crystal & space group & system & method & remark & result & observed \\
\hline
CsF$_{2}$ & #139 & - & DFT-r2SCAN & - & a 4.176 Å; unit-cell parameter c 7.300 Å; theoretical density 4.458 g/cc; average nearest-neighbour interatomic distance 2.234 Å; minimum first-shell distance around Cs 2.632 Å; maximum distance from Cs to its first-shell neighbors 2.632 Å & - \\
Ta$_{3}$Mn & #123 & - & DFT-r2SCAN & - & second-order elastic constant C$_{13}$ 167.9 GPa; second-order elastic constant C$_{33}$ 312.0 GPa; second-order elastic constant C$_{44}$ 46.87 GPa; ν (Hill average) 0.390; aggregate compressional wave velocity V$_{P}$ 4.304 km s⁻¹; transverse wave speed c$_{T}$ in a polycrystalline solid 1.829 km s⁻¹ & - \\
Cu2ZnGeS2Se2 & Fmm2 & - & B3LYP & - & volume 21.5 Å³ per atom & - \\
niobium tetrafluoride & #139 & -1% axial strain in the [100] direction & DFT-HSE06 & - & calculated bandgap 0.00 eV & - \\
IrRh$_{2}$P$_{3}$I$_{5}$Cl & #8 & - & r2SCAN+rVV10 & doubtful: it includes the strain energy of another functional's geometry & formation enthalpy -0.55 eV/atom & - \\
ZrTiZnIn & #99 & - & r2SCAN-L & - & density of electronic states g(E) within roughly 0.2 eV on either side of the Fermi level 0.990 states/eV per atom; average v$_{F}$ 2.358 10⁵ m/s & - \\
Hf$_{2}$Ta$_{3}$Pt & #166 & at the lattice parameters of Hf$_{2}$V$_{3}$Pt & PET-OMat-S (machine-learned potential) & - & lowest Γ-point phonon frequency excluding acoustic modes (imaginary reported as negative) 85.80 cm⁻¹ & - \\
CaIrAl$_{4}$Si$_{2}$ & #123 & - & HISS+SOC & - & volume 17.8 Å³ per atom & - \\
LuRhF$_{6}$ & #148 & - & DFT-HSE06 & - & calculated bandgap 4.49 eV & - \\
WTaAl$_{2}$ & #65 & - & DFT-PBEsol & - & density of electronic states g(E) within roughly 0.2 eV on either side of the Fermi level 0.603 states/eV per atom; average v$_{F}$ 5.358 10⁵ m/s & - \\
Ga$_{3}$B$_{2}$P$_{3}$Sb$_{2}$ & #160 & (0001)-plane biaxial strain: -0.5% & DFT-HSE06 & - & calculated bandgap 0.00 eV & - \\
TiNbAu & P4/nmm & - & DFT-HSE06 & - & volume 17.1 Å³ per atom & - \\
zinc indium selenide & #111 & (001)-plane biaxial strain: +1% & vdW-DF3-opt1 & - & volume 26.8 Å³ per atom & unstrained ZnIn2Se4 (I-4): volume 26.60 Å³/atom (diffraction) \\
HfPd$_{2}$In & #225 & - & DFT-r2SCAN & - & theoretical density 11.99 g/cc; average nearest-neighbour interatomic distance 2.834 Å; a 6.545 Å; mean distance between the hafnium site and the 8 closest atoms 2.834 Å & a = 6.534 Å (polycrystal, powder X-ray diffraction) \\
MgLu$_{2}$HfO$_{6}$ & #148 & - & WC & - & calculated smallest direct gap 4.238 eV & - \\
TiMo$_{7}$ & #123 & (001)-plane biaxial strain: -3% & r2SCAN+rVV10 & - & volume 14.9 Å³ per atom & - \\
YTaAs & #139 & - & HSEsol & without LO-TO splitting & ω$_{max}$(Γ) 229 cm⁻¹ & - \\
Sc$_{6}$Sn$_{2}$C & #164 & - & DFT-PBEsol & - & bulk modulus B 78 GPa & - \\
LiIn2SbS2 & I-4m2 & on the lattice of LiIn2AsS2 & DFT (LDA) & - & density of electronic states g(E) within roughly 0.2 eV on either side of the Fermi level 0.108 states/eV per atom & - \\
Ta$_{3}$NbCo$_{2}$ & #42 & - & PET-OMat-S (machine-learned potential) & - & Voigt–Reuss–Hill shear modulus 65.53 GPa; VRH-averaged elastic modulus E 177.9 GPa; ν (Hill average) 0.358; aggregate compressional wave velocity V$_{P}$ 4.705 km s⁻¹; transverse wave speed c$_{T}$ in a polycrystalline solid 2.213 km s⁻¹; Debye characteristic temperature from elastic data 296.9 K & - \\
Heusler TiCu2In & Fm-3m & - & DFT-PBEsol & - & bulk modulus B 135 GPa & - \\
ZrRuCuZn & #47 & - & SG4 & - & volume 14.8 Å³ per atom & - \\
BaIn$_{2}$Ga$_{2}$ & #139 & P = 6 GPa & MS1 & - & volume 23.2 Å³ per atom & - \\
HfZrTiTeO$_{5}$ & #1 & - & optB88-vdW & doubtful: it includes the strain energy of another functional's geometry & formation enthalpy -2.98 eV/atom & - \\